Calculated properties

Crystal  Space group  Case  Method  Remark  Result  measured
half-Heusler VFeSb  -  on the lattice of NbFeSb  r²SCAN  doubtful  Hill shear modulus 19.63 GPa; Hill Young's modulus EH 53.25 GPa; elastic stiffness constant C11 150.7 GPa; elastic stiffness constant C12 17.55 GPa; elastic stiffness constant C44 5.80 GPa; maximum local spin moment 2.085 Bohr magnetons  -
K2NiF4-type Ba2PbO4  -  -  GGA-PBE  -  Hill shear modulus 42.70 GPa; Hill Young's modulus EH 109.7 GPa; elastic stiffness constant C11 148.2 GPa; elastic stiffness constant C12 35.40 GPa; elastic stiffness constant C13 58.50 GPa  -
CdSnHg2S4  No. 47  -  PET-MAD-S 1.6 (machine-learned potential)  -  Hill shear modulus 23.20 GPa; Hill Young's modulus EH 62.48 GPa; Hill-averaged Poisson ratio 0.346; isotropic aggregate VP 3.677 km/s; polycrystalline shear wave velocity 1.782 km/s; θD from elastic constants 214.1 K  -
InGaAlSb3  No. 8  -  SevenNet-0 (machine-learned potential)  -  Hill shear modulus 14.02 GPa; Hill Young's modulus EH 37.74 GPa; Hill-averaged Poisson ratio 0.346; Vickers hardness (empirical model) 2.117 GPa; isotropic aggregate VP 3.465 km/s; polycrystalline shear wave velocity 1.682 km/s  -
BiFeO3  No. 161  at 5 GPa  CHGNet 0.3.0 (machine-learned potential)  -  Hill shear modulus 44.00 GPa; Hill Young's modulus EH 115.4 GPa; Hill-averaged Poisson ratio 0.312; isotropic aggregate VP 4.329 km/s; polycrystalline shear wave velocity 2.265 km/s; θD from elastic constants 328.4 K  -
wurtzite Si0.5Ge0.5  No. 186  -  optB88-vdW  -  Hill shear modulus 55.61 GPa; Hill Young's modulus EH 132.3 GPa; energy per atom referenced to the Cm structure 36.35 meV per atom; Hill-averaged Poisson ratio 0.190; Vickers hardness (empirical model) 8.397 GPa  -
TaPd5  No. 216  -  MACE-MPA-0 (machine-learned potential)  -  Hill shear modulus 67.18 GPa; Hill Young's modulus EH 180.6 GPa; elastic stiffness constant C11 275.1 GPa; elastic stiffness constant C12 152.5 GPa; elastic stiffness constant C44 71.41 GPa  -
ordered Zr0.5Ti0.5O2  No. 166  -  GGA-PBEsol  -  Hill shear modulus 100.5 GPa; Hill Young's modulus EH 267.3 GPa; elastic stiffness constant C11 391.3 GPa; elastic stiffness constant C12 166.6 GPa; elastic stiffness constant C13 225.2 GPa  Zr0.5Ti0.5O2 (alloy, Pbcn): Young's modulus = 161 GPa (impulse excitation on ceramics of several porosities)
RuCo  No. 221  -  SevenNet-l3i5 (machine-learned potential)  doubtful: the cell is unstable against strain in DFT  Hill shear modulus 62.59 GPa; Hill Young's modulus EH 173.9 GPa; Hill-averaged Poisson ratio 0.389  -
Ti2PdAg  No. 25  -  MACE-MPA-0 (machine-learned potential)  -  Hill shear modulus 23.97 GPa; Hill Young's modulus EH 67.74 GPa; Hill-averaged Poisson ratio 0.413; isotropic aggregate VP 4.526 km/s; polycrystalline shear wave velocity 1.743 km/s; θD from elastic constants 232.0 K  -
marcasite-type OsP2  Pnnm  -  GGA-PBE  -  Hill shear modulus 156.9 GPa; Hill Young's modulus EH 377.6 GPa; Hill-averaged Poisson ratio 0.203; isotropic aggregate VP 6.719 km/s; polycrystalline shear wave velocity 4.101 km/s  -
chalcopyrite ZnGeAs2  I-42d  -  SevenNet-0 (machine-learned potential)  -  Hill shear modulus 17.26 GPa; Hill Young's modulus EH 47.08 GPa; elastic stiffness constant C11 74.20 GPa; elastic stiffness constant C12 51.67 GPa; elastic stiffness constant C13 48.59 GPa; elastic stiffness constant C33 74.37 GPa  -